DFT results

1. ScHfIrCo in F-43m, cubic, +2% (110) biaxial strain: MACE-MPA-0 (machine-learned potential) strain energy 9.331 meV per atom, mean in-plane stress (negative in compression) 4.379 GPa
2. Pd6AuAg in P4/mmm, tetragonal: r²SCAN+SOC atomic volume 15.5 Å^3/atom
3. C34H20F4O2 in P-1, triclinic, pressurized to 4.5 GPa: HSE06+D3(BJ) minimum optical phonon frequency ω_min at the Γ point (imaginary modes negative) 71.07 cm⁻¹
4. RuFeP4 in P2/m, monoclinic: WC (remark: doubtful: the gap is so narrow that the bands may be inverted) electron effective mass m* 1.18 mₑ
5. Pd4Ag in R-3m, rhombohedral, [11-20] axis strained uniaxially by +1%: EAM (force field) strain energy 0.566 meV per atom, uniaxial normal stress (compression negative) 1.163 GPa
6. KMnAs in P4/nmm: rev-vdW-DF2 (remark: not the ground state) atomic volume 26.0 Å^3/atom
7. MoW3Se7Te in P3m1, trigonal: PBEsol+SOC calculated band gap 0.62 eV
8. In4GaN5 in I-4, tetragonal, +2.4% biaxial strain parallel to (001), zero out-of-plane strain: HSE12 calculated min. direct gap 0.985 eV, strain energy 16.86 meV per atom, mean in-plane stress (negative in compression) 7.502 GPa; vs experimental value: Ga0.2In0.8N (alloy, P63mc): band gap = 0.98 eV (film, 10 K, photoluminescence)
9. In3AlAs4 in P1, triclinic: MACE-MPA-0 (machine-learned potential) atomic volume 28.0 Å^3/atom
10. TaFe4Cd in F-43m, cubic: r2SCAN meta-GGA D_calc 10.48 g cm⁻³, average nearest-neighbor distance 2.569 Å, a-axis lattice constant 6.892 Å, avg. NN distance at the Cd site (16 neighbors) 2.890 Å
11. Hf3TiRh4Si4 in Cc, monoclinic: HSE06 hybrid DFT (remark: doubtful: it includes the strain energy of another functional's geometry) energy difference ΔE with respect to the Pm ordered configuration 1.686 meV per atom
12. ZrW4Se10 in P-3m1, trigonal, at the lattice parameters of ZrTi4Se10: HSE06 hybrid DFT N(E) within ~0.4 eV of EF 0.305 states/eV per atom
13. Pb2SnZnTe4 in P4/mmm, tetragonal, pressurized to 8 GPa: HSE06 hybrid DFT calculated band gap 0.00 eV
14. PbCd2SeTe2 in I4/mmm, tetragonal, at the lattice parameters of PbGe2SeTe2: r2SCAN meta-GGA average nearest-neighbor distance 2.964 Å, avg. NN distance at the Cd site (6 neighbors) 3.018 Å
15. Mg2CdZnS4 in Cm: ωB97X calculated min. direct gap 7.877 eV
16. Zr2ZnO in Cmcm: HSE06 hybrid DFT calculated band gap 0.00 eV